Computed values

[r2SCAN] monoclinic LaPO₄: mean atomic volume = 12.9 Å³ per atom [measured: volume 12.79 Å³/atom (diffraction)]
[BLYP] EuPO4 (P21/c): isotropic modulus of rigidity = 43.7 GPa, Young's modulus (isotropic average) = 112 GPa, isotropic Poisson's ratio = 0.283, elastic stiffness coefficient c11 = 181 GPa, elastic stiffness coefficient c12 = 51.0 GPa, elastic stiffness coefficient c13 = 59.1 GPa [measured: shear modulus 63 GPa (monazite), Young's modulus 162 GPa (monazite)]
[BLYP] W₁₈O₄₉ (P2/m, monoclinic): W spin moment = 0.00 μ_B
[HSEsol] NaBH4 (P42/nmc): calculated bandgap energy = 7.37 eV
[PBE+U] orthorhombic Ruddlesden–Popper Ni₃La₄O₁₀ (Cmce, orthorhombic): cell parameter a = 5.481 Å, lattice parameter b = 28.183 Å, lattice constant c = 5.632 Å [measured: a = 5.413, b = 27.96, c = 5.462 Å (diffraction, on the paper's own axes)]
[vdW-DF2] monoclinic Cu₂GeS₃: enthalpy of formation = -0.39 eV atom⁻¹ [measured: formation enthalpy -226 kJ/mol (298 K, EMF)]
[B3LYP] Al₂MnO₄ spinel: calculated direct band gap = 4.88 eV
[vdW-DF-cx] monoclinic Ni₃Ta: enthalpy of formation = -0.39 eV atom⁻¹
[HSEsol] CdP₄ (P2₁/c, monoclinic): cell parameter a = 5.233 Å, lattice parameter b = 5.116 Å, lattice constant c = 7.577 Å, β = 99.11 deg [measured: a = 5.27, b = 5.19, c = 7.66 Å (X-ray diffraction, on the paper's own axes)]
[rev-vdW-DF2, Reuss's bound, as under hydrostatic pressure] β-GaS (P6₃/mmc, hexagonal): B0 = 28 GPa [measured: bulk modulus 37 GPa]
[LDA] ilmenite TiNiO₃ (remark: without LO-TO splitting): maximum zone-center phonon frequency (no LO-TO splitting) = 659 cm-1 [measured: highest zone-centre phonon 705 cm⁻¹ (powder, Raman spectroscopy)]
[optB88-vdW] pyrite FeS2 (Pa-3): longitudinal sound velocity = 8.14 km s⁻¹, vT = 5.16 km s⁻¹, Debye temperature TD = 708 K [measured: longitudinal speed of sound 7.87 km/s (from the elastic moduli and density), transverse speed of sound 5.45 km/s (pyrite), Debye temperature 645 K (calorimetric, from T^3 region of heat capacity)]
[revPBE] C15 Co₂Hf (Fd3̄m, cubic): total magnetic moment per atom = 0.47 μB/atom
[rev-vdW-DF2] Bi₂Sr₂O₅ (Pnma, orthorhombic): mean atomic volume = 18.9 Å³ per atom
[vdW-DF2] TiCl₄ (P2₁/c, monoclinic): calculated bandgap energy = 3.06 eV
[r2SCAN+rVV10] Re2P (Pnma): mean atomic volume = 13.6 Å³ per atom [measured: volume 13.62 Å³/atom (diffraction)]